Al7Te10 (R32): theory against experiment

Lattice constant c
- measured: 17.932 Å (crystal structure determination)
- calculated, PBEsol: 17.89 Å
- calculated, PBE: 18.21 Å

Lattice constant a
- measured: 14.395 Å (crystal structure determination)
- calculated, PBE: 14.82 Å
- calculated, PBEsol: 14.41 Å